Calculated properties

Compound  Symmetry  Case  lab value  Method  Remark  Result
MoNb  Cmmm, no. 65  (010)-oriented surface, 6.9 Å thick  -  GGA-PBE  -  surface formation energy 2.54 J m⁻²
Li<sub>2</sub>Cs<sub>2</sub>Br<sub>3</sub>Cl  P4mm, no. 99  -  -  revPBE+D3(BJ)  -  average volume per atom 32.7 Å³ per atom
α-Si3N4  P31c  C substituting for N (site 2 of 4), 1 in 16  undoped Si3N4 (P31c): optical gap 5.6 eV (powder, diffuse reflectance edge)  TPSS  -  calculated largest energy gap near the Fermi level 2.288 eV; calculated ε(lowest unoccupied) − ε(highest occupied) 0.203 eV
NiCuZn2  P4/mmm  (110) surface, 3.8 Å film  -  GGA-PBE  -  average DOS within approximately ±0.2 eV of the Fermi level 0.445 states/eV per atom
PtHfS<sub>2</sub>Se<sub>2</sub>  Imm2, no. 44  (110)-oriented surface, 5.3 Å thick  -  HSE06+D3(BJ)-ATM  -  calculated minimum direct band gap 0.916 eV
r-boron nitride  -  sheet, 4-layer  -  DFT-LDA  -  energy of cleavage 0.17 J m⁻²
Y<sub>2</sub>CH<sub>2</sub>  P-3m1, no. 164  (11-20)-oriented surface, 5.4 Å thick  -  GGA-PBE  doubtful: it includes the strain energy of another functional's geometry  surface formation energy 1.60 J m⁻²
Bi<sub>2</sub>GaIn  -  (001) film, slab thickness of about 15 Å  -  DFT-LDA  -  E<sub>vac</sub> − E<sub>F</sub> 4.66 eV